First-principles data

Crystal & Symmetry & Case & Theory & Remark & Result & measured \\
\hline
wurtzite ZnS & P63mc & -2% uniaxial strain along [0001] & PBE & - & volume 20 Å³ per atom & unstrained ZnS (P63mc): volume = 19.81 Å³/atom (diffraction) \\
MgSO4 & I-4 & - & LDA & - & volume 16 Å³ per atom & MgSO4 (Pnma): volume = 11.35 Å³/atom (293 K, diffraction) \\
Janus SSeSn & P3m1 & - & SevenNet-l3i5+D3(BJ) (machine-learned potential) & - & lowest optical phonon at the zone centre (negative if imaginary) 119.1 cm⁻¹ & - \\
AgCuSn2 & P-3m1 & - & PBEsol & - & density of states within about 0.2 eV of the Fermi level 0.341 states/eV per atom; mean Fermi velocity 10.64 10⁵ m/s; shear modulus (Hill average) 29.97 GPa; Young's modulus (Hill average) 80.09 GPa; elastic constant C11 114.9 GPa; elastic constant C12 72.24 GPa & - \\
GaInP2 & P3m1 & - & PBE & - & formation energy -0.3 eV per atom & - \\
Al2Lu & Fd-3m & on the lattice of YAl2 & PBEsol & - & mean distance to the nearest neighbour 2.919 Å; mean distance from the Lu site to its 16 nearest neighbours 3.273 Å & - \\
TiTaRuAl & P4mm & - & r2SCAN & - & elastic Debye temperature 345.8 K & - \\
AlAs2B & R3m & at 10 GPa & PBEsol & without LO-TO splitting & highest zone-center phonon 678 cm⁻¹ & - \\
AlB2-type B2Lu & - & - & WC & - & calculated band gap 0.0 eV & - \\
Al2AsP & P-4m2 & 1 + 1 superlattice & PBEsol & - & mean lattice thermal conductivity at 300 K 50.76 W/(m K); lattice thermal conductivity across the c axis at 300 K 53.79 W/(m K); lattice thermal conductivity along the c axis at 300 K 44.71 W/(m K); mean lattice thermal conductivity at 300 K with a single isotope of each element 50.76 W/(m K) & - \\
alpha-B & - & -3% biaxial strain in the (0001) plane & PBEsol & without LO-TO splitting & highest zone-center phonon 1223 cm⁻¹ & - \\
Hf3N4Ti & Pm-3m & - & PBEsol & - & volume 11 Å³ per atom & - \\
LiS2Sc & R-3m & +2.25% uniaxial strain along [1-100] & PBEsol & - & calculated band gap 1.3 eV & - \\
C54 Si2Ti & Fddd & - & MACE-MPA-0 (machine-learned potential) & - & volume 14 Å³ per atom & volume = 14.14 Å³/atom (diffraction) \\
CSi & P3m1 & at 5 GPa & PET-MAD-S 1.6 (machine-learned potential) & - & mean lattice thermal conductivity at 300 K 472.6 W/(m K); lattice thermal conductivity across the c axis at 300 K 500.2 W/(m K); lattice thermal conductivity along the c axis at 300 K 417.4 W/(m K); mean lattice thermal conductivity at 300 K with a single isotope of each element 525.9 W/(m K) & CSi (4H, P63mc) at ambient pressure: thermal conductivity = 345 W/(m K) (single crystal, along c, 300 K, semi-insulating); CSi (6H, P63mc) at ambient pressure: thermal conductivity = 4.9 W/(cm K) (300 K); CSi (hexagonal α, P63mc) at ambient pressure: thermal conductivity = 490 W/(m K) (single crystal, in the basal plane, 298 K) \\
B2 AlRu & - & - & optB86b-vdW & - & volume 13 Å³ per atom & volume = 13.39 Å³/atom (diffraction) \\
AlIn2N3 & P-3m1 & +1.2% uniaxial strain along [0001] & PET-MAD-S 1.6 (machine-learned potential) & - & volume 11 Å³ per atom & - \\
TiAg & P4/nmm & - & r2SCAN & - & resistivity from phonons at 300 K (in the basal plane) 14.76 μΩ cm; resistivity from phonons at 300 K (along c) 28.45 μΩ cm; electron-phonon coupling constant λ 0.255; electrons' mean free path at 300 K 7.995 nm & - \\
NaCl-type LaSb & - & - & PBEsol & - & volume 34 Å³ per atom & volume = 33.93 Å³/atom (diffraction) \\
GeLaSi & P6_3/mmc & - & PBEsol & - & volume 22 Å³ per atom & - \\
LaGa2 & P6/mmm & - & PBE & - & volume 24 Å³ per atom & volume = 23.71 Å³/atom (diffraction) \\
TaAgCuAl & P4mm & - & PBEsol & - & phonon-limited resistivity at 300 K 11 μΩ cm & - \\
β-cristobalite O2Si & I-42d & +1.5% biaxial strain in the (001) plane & PBE & - & calculated band gap 5.8 eV & unstrained O2Si (amorphous, fused silica): band gap = 9.0 eV (298 K) \\
2H-S2Sn & P-3m1 & -0.5% biaxial strain in the (0001) plane & PBE+D3(BJ) & - & lattice constant a 3.655 Å; lattice constant c 5.819 Å; density 4.511 g/cm³; mean distance to the nearest neighbour 2.581 Å; shortest distance from S to its first shell of neighbours 2.581 Å; longest distance from S to its first shell of neighbours 2.581 Å & unstrained S2Sn (berndtite, P-3m1): density = 4.5 g/cm³ (synthetic); unstrained S2Sn (trigonal layered, P-3m1): a = 3.646, c = 5.893 Å (single crystal, single-crystal XRD) \\
As2Fe & Pnnm & +3% uniaxial strain along [100] & PBEsol & without LO-TO splitting & highest zone-center phonon 325 cm⁻¹ & - \\
C2SiTa & R3m & - & PBEsol & - & density of states within about 0.2 eV of the Fermi level 0.382 states/eV per atom; mean Fermi velocity 3.754 10⁵ m/s; shear modulus (Hill average) 92.65 GPa; Young's modulus (Hill average) 242.2 GPa; elastic constant C11 400.6 GPa; elastic constant C12 122.9 GPa & - \\
layered CoLiO2 & R-3m & -2% biaxial strain in the (10-10) plane & WC & - & volume 8 Å³ per atom & unstrained CoLiO2 (R-3m): volume = 8.04 Å³/atom (298 K, diffraction) \\
MoN2Zr & P4/nmm & - & r2SCAN & - & calculated band gap 0.0 eV & - \\
MgAgAs-type HfNiSn & - & - & LDA & - & formation energy -0.7 eV per atom & - \\
Cu4BrCl3 & P-43m & - & GFN1-xTB (tight binding) & - & longitudinal speed of sound in a polycrystal 4.177 km/s; transverse speed of sound in a polycrystal 1.711 km/s; elastic Debye temperature 206.8 K & - \\
B6Y & Pm-3m & at 2.5 GPa & PBEsol & doubtful & electron-phonon coupling constant λ 1.650; electrons' mean free path at 300 K 2.390 nm & B6Y (hexaboride, Pm-3m) at ambient pressure: electron–phonon coupling constant = 0.9 (single crystal, tunnelling, tunneling spectroscopy) \\
CHfZr & R3m & - & PBEsol & - & lowest optical phonon at the zone centre (negative if imaginary) 166.6 cm⁻¹; resistivity from phonons at 300 K (in the basal plane) 19.15 μΩ cm; resistivity from phonons at 300 K (along c) 32.73 μΩ cm; electron-phonon coupling constant λ 0.312; electrons' mean free path at 300 K 7.254 nm & - \\